Computed values

orthorhombic ordered Mg0.5Cd0.5SO4 in Amm2, No. 38, N(O) center (site 2 of 4), 12.5% N doping / revPBE / total spin magnetic moment of the cell: 1 μB / largest atomic spin magnetic moment: 0.281 μB
Nb2VCN2 in I4/mmm / DFT-PBEsol / cell volume per atom: 10.1 Å³/atom
orthorhombic Pt2LaGeSi in Pmm2, No. 25, (010) face, 10.8 Å thin film / DFT-r2SCAN / mean density of states in a window of roughly ±0.2 eV centred on EF: 0.400 states/eV per atom
InSn in C2/m, (100) surface, 10.8 Å film / DFT-PBEsol / average nearest-neighbor distance: 3.226 Å / geometric slab thickness excluding atomic radii: 8.207 Å / minimum interatomic distance: 3.214 Å
orthorhombic SrH4O3 in Pmc21, No. 26 / PBE+D3(BJ) / conduction-band effective mass: 0.48 mₑ
tetragonal ordered Ge0.5Si2.5N4 in I-4, No. 82, neutral V(Si) center (site 1 of 2), 28 atoms/cell / PBE+D3 / total spin magnetic moment of the cell: 4 μB / largest atomic spin magnetic moment: 0.788 μB
chalcopyrite AgInSe2 in I-42d, (110) surface, 8.6 Å film / DFT-r2SCAN / average nearest-neighbor distance: 2.565 Å / geometric slab thickness excluding atomic radii: 7.506 Å / minimum interatomic distance: 2.495 Å
monoclinic Ru3WO8 in P2/m, No. 10 / DFT-PBE / formation energy per atom: -1.29 eV per atom
orthorhombic ordered W0.5Mo0.5Se2 in Pmma, No. 51, two-dimensional structure, 1 monolayer / rVV10 / valence band maximum below the vacuum level: 5.34 eV
triclinic K5Te3 in P-1, No. 2, Bi(Te) center (10-fold site), substituted fraction x = 1/12 / DFT-r2SCAN (remark: doubtful: the moment doesn't fit the electron count, so bands are partly filled on this k-mesh) / total spin magnetic moment of the cell: 2 μB / largest atomic spin magnetic moment: 0.974 μB
hexagonal BN in P-6m2, No. 187, neutral V(B) center (site 1 of 2), 36 atoms/cell / optB88-vdW (remark: doubtful: the moment doesn't fit the electron count, so bands are partly filled on this k-mesh) / computed largest energy gap near the Fermi level: 2.795 eV / computed HOMO-LUMO energy gap ΔEHL: 0.000 eV [experiment: undoped BN (P-6m2): optical gap = 6.04 eV (deep-UV cryogenic micro-photoluminescence of the exciton)]
B20 RhGe in P213, neutral Ge-on-Rh antisite, 32-atom cell, Rh-rich / DFT-r2SCAN / formation energy: 4.66 eV